crystal	symmetry	system	experimental value	functional	remark	result
rhombohedral AlS (aluminum monosulfide)	R3m	H interstitial (H_{i})	-	r2SCAN+rVV10, against HSE06's band edges	-	deepest defect level measured from the nearest band edge 0.63 eV; defect donor level below the conduction band edge 0.63 eV; acceptor ionization energy 1.58 eV; formation energy of H_i⁺ at the VBM -0.40 eV
α-beryllia	-	start: r²SCAN, carriers: holes	-	G0W0 from r2SCAN	-	minimum directional hole effective mass (G₀W₀) 0.82 mₑ; G0W0 hole effective mass along the heaviest direction 2.79 mₑ; assured hole density-of-states effective mass (G0W0) 1.86 mₑ; G0W0 Fermi surface complexity factor for holes 1.3; assured p-type complexity factor calculated with G0W0 1.3
rhombohedral PbSn(BO3)2	R-3	(0001) facet	-	r2SCAN	-	IP 5.5 eV
tetragonal Cs2BaCl4	I-42d	-	-	r2SCAN+U ΔSCF, scaled to measurement	-	est. first 4f-to-5d transition energy of Ce(III) in absorption 3.93 eV
scheelite-type strontium molybdate	-	-	-	QSGW with the vertex	-	bandgap E_g (QSGW + vertex) 6.85 eV; lowest direct QP bandgap (QSGW incl. vertex correction) 6.85 eV
monoclinic ordered PbBr0.5Cl1.5	C2/m	(1 0 -1) facet	-	r2SCAN+rVV10	-	surface energy γ 0.1 J/m^2
hexagonal Mn5Sn3	P63/mcm	-	-	r2SCAN	-	formation enthalpy 0.0 eV atom⁻¹
triclinic Li6Be3(BO3)4	P-1	-	-	r2SCAN	-	elastic shear modulus 56 GPa; Young's modulus 142 GPa
monoclinic MnNb2Te6	C2/m	-	-	r2SCAN+rVV10	-	formation enthalpy -0.5 eV atom⁻¹
orthorhombic Y6SbS4	Cmcm	-	-	r2SCAN	-	calculated density 5.07 g cm⁻³; ΔE vs. competing phases 8 meV/atom; atomization energy per atom 5.46 eV atom⁻¹; density of states at the Fermi level 0.56 per eV per atom
triclinic SrBi5O9	P1	-	-	HSE06	-	computed lowest direct bandgap 1.60 eV
orthorhombic Sc15OsMo8O48	Fmm2	-	-	r2SCAN	the magnetic order is undecided	largest site-resolved magnetic moment 0.54 Bohr magnetons; saturation magnetization 0.01 T; energy change from FM to the most stable non-FM ordering 0.0 meV per magnetic atom
Ni2FeSbO6	R3	-	-	r2SCAN	-	largest site-resolved magnetic moment 3.85 Bohr magnetons; saturation magnetization 0.00 T; energy change from FM to the most stable non-FM ordering -47 meV per magnetic atom
orthorhombic AgCd2InS4	Pmn21	(1 1 0) facet	-	HSE06, as a correction to r2SCAN+rVV10	-	HSE06 ionization potential 6.44 eV; hybrid-functional (HSE06) electron affinity at the most stable facet 4.49 eV
monoclinic YWN3	C2/c	-	-	HSE06	-	computed bandgap energy 3.4 eV
monoclinic LaTa2O6	C2/m	(4 0 -3) facet	-	r2SCAN	-	work function Φ 2.7 eV
orthorhombic Ag2GeTe2Se	Cmc21	-	-	r2SCAN+rVV10	-	magnetic moment per atom 0.0 μB per atom
tetragonal Pt5PbSi	P4/mmm	(0 0 1) facet	-	RPBE	-	DFT-RPBE adsorption energy E_ads of H -0.42 eV; RPBE adsorption energy of OH 0.61 eV; relative adsorption energy E_ad(H) − E_ad(OH) at the RPBE level -1.03 eV
cubic Li2AuGe	F-43m	-	-	r2SCAN+rVV10	-	B_0 75 GPa
Zr3Ga3C5	P63/mmc	-	-	PBEsol	-	magnetic moment per atom 0.0 μB per atom
orthorhombic MgNi2O3(O2)	Cmcm	neutral O vacancy (VO)	-	r2SCAN	-	M_tot(with vacancy) − M_tot(pristine) 0.39 Bohr magnetons
orthorhombic Ba2MgP2	Cmc21	(0 1 1) facet	-	r2SCAN+rVV10	-	surface energy γ 0.7 J/m^2
Mg4Sb2O9	P-3c1	-	-	r2SCAN+rVV10	-	V/N 11 Å³/atom
tetragonal Ta5Ge2As	I4/mcm	-	-	r2SCAN	-	calculated density 14.19 g cm⁻³; ΔE vs. competing phases 79 meV/atom; atomization energy per atom 6.68 eV atom⁻¹; density of states at the Fermi level 0.46 per eV per atom
cubic Mg2C (dimagnesium carbide)	Fm-3m	(1 1 1) facet	-	r2SCAN	-	IP 3.0 eV
orthorhombic Mg2ZnO3	Cmc21	-	-	HSE06	-	computed lowest direct bandgap 4.31 eV
La3Al5O12 garnet	-	Cd interstitial (Cd_{i})	-	the study of a defect (r2SCAN, against HSE06's band edges, with one trapped carrier's self-interaction removed)	-	defect formation energy E_f (E_F at midgap, most favorable chemical potentials) 3.36 eV; midgap interstitial formation energy E_form relative to the elemental phase 3.36 eV
tetragonal Mg2Zr2Ti	I4/mmm	(0 0 1) facet	-	r2SCAN	-	surface energy γ 0.9 J/m^2
Sr2InNbO6	I4/m	-	Sr2InNbO6 (P21/c): volume 13.36 Å³/atom (diffraction)	r2SCAN	-	V/N 13 Å³/atom
hexagonal MoCoP2	P63/mmc	-	-	r2SCAN	-	formation enthalpy -0.6 eV atom⁻¹
Ca4PdO6	R-3c	(11-20) surface	-	r2SCAN	-	surface energy γ 1.0 J/m^2
tetragonal LaTi2Rh2	I4/mmm	-	-	r2SCAN	-	calculated density 7.34 g cm⁻³; ΔE vs. competing phases 40 meV/atom; atomization energy per atom 5.52 eV atom⁻¹; density of states at the Fermi level 0.93 per eV per atom